Simulation summary

SCAN run on NaGaGeS4 (I-4, tetragonal) finished: hole mass (harmonic mean over directions) = 0.899 m_e
HSE run on Cs2WO2S2 (C2/c, monoclinic) finished: computed band gap = 3.68 eV
GGA-PBEsol run on MnSiO3 (R-3, rhombohedral), +1.6% biaxial strain in (0001), no Poisson relaxation finished: computed band gap = 2.29 eV
GGA-PBEsol run on HgSnN2 (I-42d, tetragonal) (remark: without LO-TO splitting) finished: highest zone-center phonon frequency = 652 cm-1
revTPSS run on Ga5AlAs4Bi2 (P3m1, trigonal) (remark: doubtful: it includes the strain energy of another functional's geometry) finished: formation energy = -0.12 eV/atom
HSE run on Cu2ZnSiSSe3 (Cm), -0.8% biaxial strain in the (001) plane finished: computed smallest direct gap = 1.835 eV, energy relative to the unstrained cell = 0.739 meV/atom, mean in-plane stress, positive in tension = -0.733 GPa
GFN1-xTB (tight binding) run on 4H-Ge (P63/mmc, hexagonal), +3.6% biaxial strain in (11-20), no Poisson relaxation (remark: without LO-TO splitting) finished: highest zone-center phonon frequency = 207 cm-1; vs expt.: unstrained Ge (Fd-3m): highest zone-centre phonon = 301 cm⁻¹ (Raman spectroscopy)
TM run on ordered Cd0.5Mg0.5Se (P4/mmm, tetragonal), constrained to the CdMgS2 lattice finished: computed band gap = 0.00 eV
GGA-PBEsol run on ordered Cd0.25Zn0.75Se (R3m, rhombohedral) finished: volume = 23.7 Å³/atom
PET-OMat-S (machine-learned potential) run on In2AlAs2N (Imm2, orthorhombic) finished: bulk modulus = 73 GPa
r2SCAN+D3(BJ) run on BS (Fmm2) finished: computed band gap = 2.20 eV; vs expt.: BS (rhombohedral layered r-BS, R-3m): band gap = 3.1 eV (powder, 300 K, UV-visible absorption spectroscopy)
PBEsol on HSE06 bands with spin–orbit coupling run on InGaAl2N4 (I-42m, tetragonal), ε_biax = -2.4% in the (001) plane finished: electron mobility at 300 K (mean over directions) = 815.2 cm²/(V s), electron mobility at 300 K (in the strained plane, on average) = 831.9 cm²/(V s), electron mobility at 300 K (normal to the strained plane) = 781.8 cm²/(V s), hole mobility at 300 K (mean over directions) = 51.17 cm²/(V s), hole mobility at 300 K (in the strained plane, on average) = 53.83 cm²/(V s), hole mobility at 300 K (normal to the strained plane) = 45.84 cm²/(V s)
rVV10 run on ScZrP (P4/nmm, tetragonal), constrained to the ScTiP lattice finished: density of states within about 0.2 eV of the Fermi level = 0.772 states/eV per atom
HSE12s run on LaAuGe2 (R-3m, rhombohedral) finished: bulk modulus = 88 GPa
GGA-PBEsol run on HfTi2Au2NiAl3 (Amm2, orthorhombic) finished: formation energy = -0.56 eV/atom
GGA-PBEsol run on KNa2VO4 (I-42m, tetragonal), pressure: 5 GPa finished: volume = 13.6 Å³/atom
GGA-PBEsol run on Mg6ZnO7 (R-3m, rhombohedral), pressure: 4 GPa finished: computed smallest direct gap = 3.631 eV
r²SCAN run on Au2CuSbSe4 (I-42m, tetragonal), pressure: 2 GPa finished: volume = 24.7 Å³/atom
GGA-PBEsol run on Zn2TiPbO6 (R3, rhombohedral) (remark: without LO-TO splitting) finished: highest zone-center phonon frequency = 662 cm-1
r2SCAN-L run on InAl2N3 (Cmc21, orthorhombic) finished: volume = 11.9 Å³/atom
PET-OMat-S (machine-learned potential) run on CsCaP (P4/nmm), +0.5% biaxial strain in the (001) plane finished: volume = 35.7 Å³/atom
r²SCAN run on TiNi4Au (F-43m) finished: lowest optical phonon at the zone centre (negative if imaginary) = 114.8 cm⁻¹
GGA-PBEsol run on SrZnGeS4 (I-4) finished: elastic constant C13 = 24.76 GPa, elastic constant C33 = 50.70 GPa, elastic constant C44 = 21.34 GPa, Poisson's ratio (Hill average) = 0.256, longitudinal speed of sound in a polycrystal = 4.209 km/s, transverse speed of sound in a polycrystal = 2.412 km/s
r2SCAN+D3(BJ) run on K2CaTa2O7 (I4/mmm, tetragonal) finished: mean electron effective mass = 0.46 m_e